| Compound | Symmetry | System | Theory | Remark | Result | observed |
|---|---|---|---|---|---|---|
| C24H14N2O2Se2 | P21/c | - | revTPSS | doubtful | electron effective mass 4.63 m_0 | - |
| orthorhombic CaCu2O3 | Cmmm | - | MACE-MPA-0 (machine-learned potential) | - | lowest ω_opt(Γ) (< 0 if imaginary) 23.18 cm-1 | - |
| rhombohedral Hf2VS6 | R-3 | at a pressure of 1 GPa | r2SCAN+D3(BJ) | - | average volume per atom 20.0 Å³ per atom | - |
| tetragonal WCo2Pt | I-4m2 | moments aligned ferromagnetically | GGA-PBEsol | - | unit cell dimension a 3.654 Å; length of lattice vector c 7.554 Å; density 16.36 g/cc; mean nearest-neighbour distance 2.584 Å | - |
| monoclinic MgZrFeGe2 | C2/m | - | HSE | - | calculated bandgap energy 0.00 eV | - |
| tetragonal Li3BiS4 | I4/mmm | - | LDA | doubtful: it includes the strain energy of another functional's geometry | formation enthalpy -0.83 eV/atom | - |
| hexagonal Pd2BiTe | P-6m2 | - | PBEsol+DMFT | - | largest long-lived d-shell local moment in the paramagnetic state 0.019 μ_B; max. instantaneous d moment 0.705 μ_B; quasiparticle mass enhancement 1/Z 1.022 | - |
| monoclinic Hf2NbSnS8 | P2/m | +2% axial strain in the [001] direction | MS-PBEl | - | density of electronic states g(E) within roughly 0.4 eV on either side of the Fermi level 0.262 states/eV per atom | - |
| rhombohedral Al5PAs4 | R-3m | - | PET-OMAD-S (machine-learned potential) | - | lowest ω_opt(Γ) (< 0 if imaginary) 67.20 cm-1 | - |
| hexagonal calcium iridate | P6322 | +1% (0001) biaxial strain | HSE | - | average volume per atom 13.7 Å³ per atom | unstrained CaIrO3 (Cmcm): volume 11.31 Å³/atom (293 K, diffraction) |
| cubic CoMgIn3 | Pm-3m | - | GGA-PBEsol | - | density of electronic states g(E) within roughly 0.2 eV on either side of the Fermi level 0.534 states/eV per atom | - |
| monoclinic Hf4Pt3Ag | Pm | - | HSE | - | calculated bandgap energy 0.00 eV | - |
| RbFeO6I | P312 | at 5 GPa | HSE | - | reflectance (589 nm) 10.97 %; n(589 nm) 1.991; imaginary part of the refractive index at 589 nm 0.000; n(193 nm) 1.962; imaginary part of the refractive index at 193 nm 0.604 | - |
| Pb2ZnGe2O7 | P-421m | at 3 GPa | HSE | - | calculated Eg (direct) 3.439 eV; median of the energy distribution of optical transitions 8.790 eV | - |
| rhombohedral Cd2Fe3Ge | R-3m | - | GGA-PBEsol | - | density of electronic states g(E) within roughly 0.2 eV on either side of the Fermi level 0.810 states/eV per atom; spin polarization P close to the Fermi level -60.91 %; maximum local spin moment 2.106 μ_B; MAE (positive for easy axis) -0.071 meV atom⁻¹; magnetocrystalline anisotropy constant K (K > 0 for an easy axis) -0.795 MJ/m³; orbital moment m_orb of the most strongly magnetic element 0.062 μ_B | - |
| hexagonal TiMnIr6 | P-6m2 | - | TPSS | - | magnetization M 0.19 Bohr magnetons per atom | - |